First-principles data

r2SCAN0 run on dolerophanite (copper oxysulfate) finished: calculated direct band gap = 5.15 eV
r2SCAN+rVV10 run on skutterudite LaRu₄P₁₂ finished: unit cell dimension a = 8.068 Å; vs lab value: a = 8.056 Å